Simulation summary

| compound | symmetry | experiment | theory | remark | unit-cell parameter a [Å] | c [Å] | calculated density [g/cm³] |
|---|---|---|---|---|---|---|---|
| KCoAu3C6N6 | P312 | a = 6.828, c = 7.808 Å (diffraction), density = 4.48 g/cm³ (trigonal, single crystal, measured density) | r2SCAN | doubtful: the run may have ended in a false, metastable or unconverged electronic or spin state | 6.799 | 7.514 | 4.665 |